{"formula": "Sr2PtO2F2", "sg": "I4/mmm", "xc": "r2SCAN meta-GGA", "volume [Å³/atom]": 15}
{"formula": "La2CuO4", "sg": "Cmce", "xc": "MACE-MPA-0 (machine-learned potential)", "volume [Å³/atom]": 14, "experimental value": "volume 13.58 Å³/atom (diffraction)"}
{"formula": "InGa2BSb4", "sg": "R3m", "case": "at 2 GPa", "xc": "HSE06 hybrid DFT", "volume [Å³/atom]": 27}
{"formula": "Ta5Ga6", "sg": "Cmmm", "case": "at 5 GPa", "xc": "PET-OMat-S (machine-learned potential)", "volume [Å³/atom]": 16}